DFT results

When MgS$_{2}$Zn (Pna2$_{1}$) (temperature: 300) is calculated with Boltzmann equation in r2SCAN, the mean lattice thermal conductivity in r2SCAN at 300 K is 12.6 W/(m K), the lattice thermal conductivity in its worst direction at 300 K by the Boltzmann equation in r2SCAN is 11.76 W/(m K), the ratio of the best direction's lattice thermal conductivity to the worst's at 300 K by the Boltzmann equation in r2SCAN is 1.14, the mean width of the phonons, as a share of their frequency, at 300 K by the Boltzmann equation in r2SCAN is 1.05 % and the share of the lattice thermal conductivity that is tunnelling between modes at 300 K by the Boltzmann equation in r2SCAN is 1.42 %.
We ran rev-vdW-DF2 on As$_{2}$BK$_{3}$ (C2/c) and found that its magnetic moment is 0.0 μB per atom.
We ran DFT (r2SCAN) on Ga$_{3}$Sc$_{4}$Zn (R$\bar{3}$m) and found that its resistivity at 300 K of a square wire 8 nm wide in r2SCAN, with any correction for spin-orbit coupling is 42.3 μΩ cm, its Drude lifetime of the electrons at 300 K is 19.7 fs, its phonon-limited resistivity at 77 K by Ziman's formula in r2SCAN, with any correction for spin-orbit coupling is 3.10 μΩ cm, its plasma energy in r2SCAN is 3.47 eV, its rise of the phonon-limited resistivity with temperature at 300 K in r2SCAN, with any correction for spin-orbit coupling is 0.368 % per K and its ratio of the highest to the lowest resistivity by direction in r2SCAN, with any correction for spin-orbit coupling is 1.18.
When Li$_{5}$S$_{4}$Y (P2/m) is calculated with DFT (r2SCAN), the volume is 17 Å³ per atom.
When Cu$_{2}$In$_{3}$Y$_{3}$ (P$\bar{6}$2m) is calculated with DFT (r2SCAN), the volume is 23 Å³ per atom.
We ran DFT (r2SCAN) on Cu$_{2}$Se$_{2}$SiTe$_{2}$Zn (C2) and found that its lattice thermal conductivity in its best direction at 300 K by the Boltzmann equation in r2SCAN is 6.09 W/(m K).
When S$_{5}$Sc$_{6}$Si (131) (C2/m) is calculated with DFT (r2SCAN), the surface energy is 0.7 J/m².
When Mg2HgZn2Se5 (C2) is calculated with hybrid DFT (HSE06), the computed band gap is 2.2 eV.
We ran hybrid DFT (HSE06) on Nb$_{4}$O$_{15}$Sr$_{5}$ (P$\bar{3}$m1) and found that its magnetic moment is 0.0 μB per atom.
When Fe$_{2}$O$_{7}$P$_{2}$ (P$\bar{1}$) is calculated with HSE06, on the structure from r2SCAN+U, of the electrons alone, at long wavelengths, the birefringence is 0.030 and the refractive index is 1.730.
In the lab, MgO4Zn3 (alloy, P63mc) shows a band gap of 3.83 eV (film, optical absorption). When MgO$_{4}$Zn$_{3}$ (R3m) is calculated with DFT (r2SCAN), the computed band gap is 1.6 eV.
When AsScTe (101) (Pnma) is calculated with r2SCAN+D4, the surface energy is 0.7 J/m².
When NNb$_{3}$Zn$_{3}$ (Fd$\bar{3}$m) is calculated with DFT (r2SCAN), the shear modulus is 110 GPa and the Young's modulus is 275 GPa.
When Mg$_{2}$Na$_{3}$S$_{6}$Sb (131) (C2/m) is calculated with DFT (r2SCAN), the ionization energy is 5.6 eV.
We ran DFT (r2SCAN) on the (001) surface of CsTbTe4 (P4/nbm) (remark: may be polar) and found that its surface energy is 0.6 J/m².
We ran Eliashberg theory (on r2SCAN's linear response, with PBEsol's spin-orbit correction) on AcMg (Pm$\bar{3}$m) and found that its product of λ and the phonons' mean square energy is 102.8 meV² and its logarithmic mean energy of the phonons that couple in r2SCAN, with any correction for spin-orbit coupling is 8.7 meV.